Computed values

In the lab, KCl (Fm-3m) shows a shear modulus of 10.5 GPa (isotropic-solid value), a Young's modulus of 24 GPa (298 K, forged single crystal), a C11 of 40.95 GPa (adiabatic), a C12 of 7.11 GPa (cubic, single crystal, 298 K) and a C44 of 6.31 GPa (cubic, single crystal, 298 K). rock-salt KCl (Fm-3m) was studied in r2SCAN+D3(BJ), where its modulus of rigidity (Hill average) equals 11.14 GPa, its E$_{VRH}$ equals 28.55 GPa, its elastic tensor component C$_{11}$ equals 54.63 GPa, its elastic tensor component C$_{12}$ equals 5.37 GPa and its elastic tensor component C$_{44}$ equals 6.12 GPa. WCd$_2$GeO$_6$ (R3) was studied in PBE, where its calculated density equals 7.174 g cm⁻³, its mean nearest-neighbour distance equals 2.032 Å, its unit cell dimension a equals 5.611 Å, its unit-cell parameter c equals 14.70 Å and its ⟨d$_{NN}$⟩ (W site, 6-fold coordination) equals 1.968 Å. Ti4InAlC2 (P-6m2) (+3% biaxial strain in the (0001) plane) was studied in PBEsol, where its cell volume per atom equals 14.8 Å^3/atom. Al$_3$Ga$_2$In$_3$P$_8$ (Cm) (+1.5% (001) biaxial strain) was studied in PBEsol, where its cell volume per atom equals 22.5 Å^3/atom. Within r2SCAN, a two-dimensional crystal of ZrSSe is found to have an IP of 6.23 eV. Within TPSS, Ge$_3$Si$_3$C$_2$ (P3m1) is found to have a DOS near E$_F$ (about ±0.2 eV) of 0.212 states/eV per atom. Measurements on unstrained TiBaO3 (tetragonal, P4mm) find a smallest direct gap of 3.13 eV (single crystal, 298 K, from k^2 extrapolation, optical absorption edge). Within revPBE, tetragonal TiBaO$_3$ (P4mm) (+3% (100) biaxial strain) is found to have a calculated smallest valence-to-conduction band gap at the same k-point of 2.398 eV. Measurements on GaLiO2 (Pna21) find a band gap of 5.6 eV (powder, optical band gap). GaLiO$_2$ (P6$_3$/mmc) was studied in PBE, where its calculated smallest valence-to-conduction band gap at the same k-point equals 2.848 eV. In the lab, B4Si (R-3m) shows a formation enthalpy of -86.56 kJ/mol (298 K). Within r2SCAN+SOC, B$_4$Si (R$\bar{3}$m) is found to have an enthalpy of formation of 0.28 eV/atom. Mg2PbPBr3 (P4/mmm) was studied in PBEsol, where its cell volume per atom equals 26.2 Å^3/atom. Experiment gives MoSSe (P3m1) an optical gap of 1.68 eV (film, 1 layer, photoluminescence). MoSSe (P3m1) was studied in PBE+D3(BJ), where its calculated E$_g$ equals 0.31 eV. Within PET-OMat-S (machine-learned potential), PbSi$_4$C$_5$ (R3m) is found to have a modulus of rigidity (Hill average) of 131.5 GPa, an E$_{VRH}$ of 313.1 GPa, an elastic tensor component C$_{11}$ of 355.8 GPa, an elastic tensor component C$_{12}$ of 74.80 GPa, an elastic tensor component C$_{13}$ of 58.16 GPa and an elastic tensor component C$_{33}$ of 428.7 GPa. Within Stillinger-Weber (force field), Hg$_3$SSe$_2$ (I$\bar{4}$m2) is found to have an incompressibility of 57 GPa. GaTlTeSe (P4/mbm) was studied in PBEsol, where its calculated density equals 7.264 g cm⁻³, its mean nearest-neighbour distance equals 2.678 Å, its unit cell dimension a equals 8.166 Å and its unit-cell parameter c equals 6.592 Å. Within r2SCAN, RuV2WO10 (Pmn21) (+2% biaxial strain in the (001) plane) is found to have a unit cell dimension a of 5.578 Å, a lattice constant b of 11.88 Å, a unit-cell parameter c of 6.617 Å, a calculated density of 4.141 g cm⁻³, a mean nearest-neighbour distance of 1.758 Å and a smallest first-neighbour distance of ruthenium of 1.761 Å. Cr$_5$TaN$_6$ (C2/m) was studied in PBE, where its cell volume per atom equals 8.6 Å^3/atom.